Computed values

According to DD-RSH-CAM, HfTi2SiC4 in P3m1, no. 156 (+1.6% biaxial strain in (0001), no Poisson relaxation) has a calculated Eg of 1.39 eV.
According to SevenNet-0 (machine-learned potential), zirconium nitride (ZrN) in P-62m, no. 189 has a V/N of 13.5 Å³/atom. Experimentally, ZrN (Fm-3m) has a volume of 11.99 Å³/atom (diffraction).
According to SevenNet-0 (machine-learned potential), Li2CdI4 in P-42m, no. 111 has a V/N of 38.6 Å³/atom.
According to PBEsol, lanthanum scandate (LaScO3) in P-6m2, no. 187 (remark: without LO-TO splitting) has a top zone-centre optical mode of 648 cm⁻¹.
At the r2SCAN level, YNbS4 in I41/a, no. 88 shows a V/N of 22.9 Å³/atom.
At the PBEsol level, V5Zn in Cmmm shows an electronic density of states near the Fermi level (within about 0.2 eV) of 1.138 states/eV per atom, an isotropic shear modulus μ (Hill approximation) of 54.34 GPa, a modulus of elasticity (Hill average) of 148.1 GPa, an unscreened plasma energy averaged over polarisation directions of 4.428 eV, a (ρλ)_avg over directions of 7.907 10⁻¹⁶ Ω m² and a νH of 0.363.
According to PBEsol, Gd3ScC in Pm-3m, no. 221 (at the lattice parameters of Gd3ScO) has a mean nearest-neighbor separation of 2.613 Å and a mean C-site bond distance (CN = 6) of 2.413 Å.
At the PBEsol on HSE06 bands+SOC level, Ba2AuP in Fm-3m, no. 225 shows a 300 K electron mobility averaged over x, y and z of 383.8 cm²/Vs and an orientation-averaged mobility of holes at 300 K of 96.51 cm²/Vs.
At the PBEsol level, BAl3SbAs3 in P3m1, no. 156 shows a V/N of 22.0 Å³/atom.
According to r2SCAN+rVV10, WOCl3 in Cmcm has a density of 4.602 g/cm3, a mean nearest-neighbor separation of 2.153 Å, a lattice parameter b of 6.072 Å, a lattice parameter c of 6.046 Å and a mean nearest-neighbor distance dNN(Cl) of 2.349 Å.
According to r2SCAN, Sr3CaRuN4 in P1, no. 1 has a mean bond length at the Sr site for 4-fold coordination of 2.649 Å.
At the PBEsol level, KSnSeS2 in P1, no. 1 shows a B0 of 18 GPa.
At the PBEsol level, YIrCoSi2 in I-4m2, no. 119 (remark: without LO-TO splitting) shows a top zone-centre optical mode of 460 cm⁻¹.
At the PBEsol level, HfSiSe in P4/nmm shows a stiffness matrix element C44 of 99.20 GPa, a νH of 0.223, a longitudinal acoustic velocity (polycrystalline average) of 5.144 km/s, a polycrystalline shear wave velocity of 3.071 km/s and a θD from the mean sound velocity of 389.3 K.
According to PET-OMAD-S (machine-learned potential), TiSi3C4 in P3m1, no. 156 (uniaxially strained by +0.8% along [0001]) has a strain energy of 0.938 meV atom⁻¹ and an axial stress under uniaxial loading (tensile positive) of 3.280 GPa.
At the PBEsol level, InGaTe2 in I4/mcm, no. 140 (uniaxially strained by -1.5% along [100]) shows a V/N of 28.3 Å³/atom.
At the PET-OMAD-S (machine-learned potential) level, Ga3In2Bi5 in I-4m2, no. 119 shows a V/N of 34.1 Å³/atom.
According to HSE06, Sr2CuAg in P4/mmm, no. 123 has an electronic density of states near the Fermi level (within about 0.2 eV) of 0.765 states/eV per atom, a ⟨vF⟩ of 5.288 10⁵ m/s, an isotropic shear modulus μ (Hill approximation) of 14.04 GPa, a modulus of elasticity (Hill average) of 35.50 GPa, a stiffness matrix element C11 of 47.54 GPa and a stiffness matrix element C12 of 13.04 GPa.
At the r2SCAN+rVV10 level, Sc2RhNi in P4/mmm, no. 123 (at the lattice parameters of Sc2RhPd) shows an electronic density of states near the Fermi level (within about 0.2 eV) of 0.494 states/eV per atom and a ⟨vF⟩ of 5.306 10⁵ m/s.
According to r2SCAN, GdFe2 in Fd-3m, no. 227 (remark: not the ground state) has a calculated Eg of 0.00 eV.
At the SOGGA level, Au3In in I4/mmm, no. 139 shows a V/N of 17.6 Å³/atom. Experimentally, Au3In (Pmmn) has a volume of 17.98 Å³/atom (diffraction).
According to LDA, magnesium sesquicarbide (Mg2C3) in C2/m, no. 12 (uniaxially strained by +2.4% along [001]) has a strain energy of 1.557 meV atom⁻¹ and an axial stress under uniaxial loading (tensile positive) of 2.002 GPa.
According to r2SCAN, Cs2TiCl4Br2 in C2/m, no. 12 (at the lattice parameters of Cs2HfCl4Br2) has a mean nearest-neighbor separation of 2.696 Å and a mean Ti-site bond distance (CN = 6) of 2.416 Å.
According to rVV10, SiSeSF5 in Cm, no. 8 has a V/N of 15.4 Å³/atom.